First-principles data

Q: What does HSE06 hybrid DFT give for rhombohedral MgZnS₂ (R3̄m, rhombohedral)?
A: The calculated E_gap is 2.28 eV.

Q: What does G0W0 with spin-orbit coupling give for orthorhombic PbBrCl (Pnma, orthorhombic)?
A: The calculated E_gap is 4.40 eV.

Q: What does GW (G0W0@r²SCAN) give for orthorhombic CaO₂ (Pna2₁, orthorhombic) (start: r²SCAN)?
A: The calculated E_gap is 7.04 eV.

Task: estimate the r²SCAN0 result for trigonal CsLiSO₄ (P31c, trigonal).
Answer: calculated E_gap 8.41 eV

Q: What does HSEsol give for cubic KHgCl₃ (Pm3̄m, cubic)?
A: The calculated E_gap is 0.37 eV.

Q: What does r²SCANh give for orthorhombic Ra₂ThTiO₆ (Amm2, orthorhombic)?
A: The calculated E_gap is 4.53 eV.

Task: estimate the HSE06 hybrid DFT result for Li3AlS3 (C2221).
Answer: calculated E_gap 4.37 eV

Q: What does r2SCAN meta-GGA give for SrFeO3 (R3m)?
A: The calculated E_gap is 0.50 eV.
In the lab, SrFeO3 (Pm-3m) shows a band gap of 0.0 eV (film, ellipsometry).

Q: What does r²SCAN+rVV10 give for tetragonal CsKSnI₆ (I4̄, tetragonal)?
A: The calculated E_gap is 0.85 eV.

Q: What does r²SCANh give for Li7Ge2O6F3 (R-3)?
A: The calculated E_gap is 6.95 eV.

Q: What does HSEsol give for orthorhombic Cs₂AgSb (Cmcm, orthorhombic)?
A: The calculated E_gap is 1.68 eV.

Task: estimate the r2SCAN meta-GGA result for cubic Lu₄Pt₇Ge₆ (Im3̄m, cubic).
Answer: calculated E_gap 0.00 eV

Q: What does HSE06 hybrid DFT give for monoclinic Cs₅IBr₄ (C2/m, monoclinic)?
A: The calculated E_gap is 5.41 eV.

Q: What does r²SCAN+rVV10 give for tetragonal Ni₈Te (I4/mmm, tetragonal)?
A: The calculated E_gap is 0.00 eV.

Task: estimate the HSE06 hybrid DFT result for AgAlTe2 (I-42d).
Answer: calculated E_gap 2.12 eV
In the lab, it shows a band gap of 2.35 eV.

Task: estimate the HSE06 hybrid DFT result for monoclinic PtSnI₈ (C2, monoclinic).
Answer: calculated E_gap 0.92 eV

Q: What does HSE06 hybrid DFT give for rhombohedral KCaBiI₆ (R3, rhombohedral)?
A: The calculated E_gap is 3.25 eV.

Task: estimate the DD-r²SCANH with spin-orbit coupling result for tetragonal NaZnP (P4/nmm, tetragonal).
Answer: calculated E_gap 1.90 eV

Task: estimate the HSE06 hybrid DFT result for PbAs2O6 (P-31m).
Answer: calculated E_gap 4.03 eV

Q: What does HSE06 hybrid DFT give for cubic RbSrBi (F4̄3m, cubic)?
A: The calculated E_gap is 1.05 eV.

Q: What does GGA-PBE give for monoclinic Nb₃B₈ (C2/m, monoclinic)?
A: The calculated E_gap is 0.00 eV.

Task: estimate the DD-r²SCANH with spin-orbit coupling result for B1 SrSe.
Answer: calculated E_gap 3.70 eV
Measurements on it find a band gap of 3.81 eV (NaCl type, single crystal, 2 K, indirect, X conduction band to Gamma valence band).

Task: estimate the HSE06 hybrid DFT result for costibite CoSbS (Pmn21).
Answer: calculated E_gap 0.59 eV
In experiments on CoSbS (Pbca), the band gap is 0.69 eV (thermal gap from high-temperature resistivity, Arrhenius fit of resistivity).

Task: estimate the DD-RSH-CAM with spin-orbit coupling result for hexagonal KZnP (P6₃/mmc, hexagonal).
Answer: calculated E_gap 1.88 eV